{"formula": "Pb₆S₂Te₃Se", "sg": "Cm", "xc": "DFT-r2SCAN", "formation energy [eV/atom]": -0.58}
{"formula": "ZrV5N6", "sg": "P-3m1", "xc": "DFT-PBEsol", "density of states within about 0.4 eV of the Fermi level [states/eV per atom]": 0.751, "shear modulus (Hill average) [GPa]": 159.9, "Young's modulus (Hill average) [GPa]": 411.9, "elastic constant C11 [GPa]": 516.3, "elastic constant C12 [GPa]": 210.5, "elastic constant C13 [GPa]": 242.8}
{"formula": "MgCuP", "sg": "P63mc", "xc": "DFT-PBEsol", "longitudinal speed of sound in a polycrystal [km/s]": 5.894, "transverse speed of sound in a polycrystal [km/s]": 3.139, "elastic Debye temperature [K]": 426.6}
{"formula": "SrB₂ZrS₃O₃", "sg": "P1", "xc": "DFT-r2SCAN", "formation energy [eV/atom]": -2.19}
{"formula": "AlGa₂InN₂As₂", "sg": "Pm", "case": "at 2 GPa", "xc": "DFT-PBEsol", "lowest optical phonon at the zone centre (negative if imaginary) [cm⁻¹]": 44.98}
{"formula": "AlSnCu", "sg": "Ima2", "xc": "r2SCAN+SOC", "computed band gap [eV]": 0.00}
{"formula": "MgBe₃S₂Se₂", "sg": "R3m", "xc": "DFT-r2SCAN", "lowest optical phonon at the zone centre (negative if imaginary) [cm⁻¹]": 52.72, "mean electronic relative permittivity": 5.003, "long-wavelength refractive index (mean over directions)": 2.237, "birefringence (extraordinary less ordinary index)": 0.006}
{"formula": "HgCu₂GeTeSSe₂", "sg": "P1", "xc": "PET-OMAD-S (machine-learned potential)", "shear modulus (Hill average) [GPa]": 21.39, "Young's modulus (Hill average) [GPa]": 57.45, "Poisson's ratio (Hill average)": 0.343, "longitudinal speed of sound in a polycrystal [km/s]": 3.722, "transverse speed of sound in a polycrystal [km/s]": 1.821, "elastic Debye temperature [K]": 213.8}
{"formula": "In7N2P5", "sg": "R3m", "xc": "DFT-PBEsol", "volume [Å³/atom]": 22.4}
{"formula": "ZnCd₄S₄Se", "sg": "R3m", "xc": "DFT-r2SCAN", "lowest optical phonon at the zone centre (negative if imaginary) [cm⁻¹]": 28.62}
{"formula": "Ga4B2As3Sb3", "sg": "P3m1", "case": "+1.5% biaxial strain in the (0001) plane", "xc": "N12", "volume [Å³/atom]": 22.9}
{"formula": "In", "sg": "I4/mmm", "case": "-0.8% uniaxial strain along [110]", "xc": "r2SCAN+SOC", "density of states within about 0.2 eV of the Fermi level [states/eV per atom]": 0.406, "mean Fermi velocity [10⁵ m/s]": 16.34, "Drude plasma energy (mean over directions) [eV]": 10.61, "resistivity times mean free path, ρλ (mean over directions) [10⁻¹⁶ Ω m²]": 7.416, "measured": "unstrained In (I4/mmm): plasma energy 10.9 eV (unrestricted Drude plus two-Lorentz fit)"}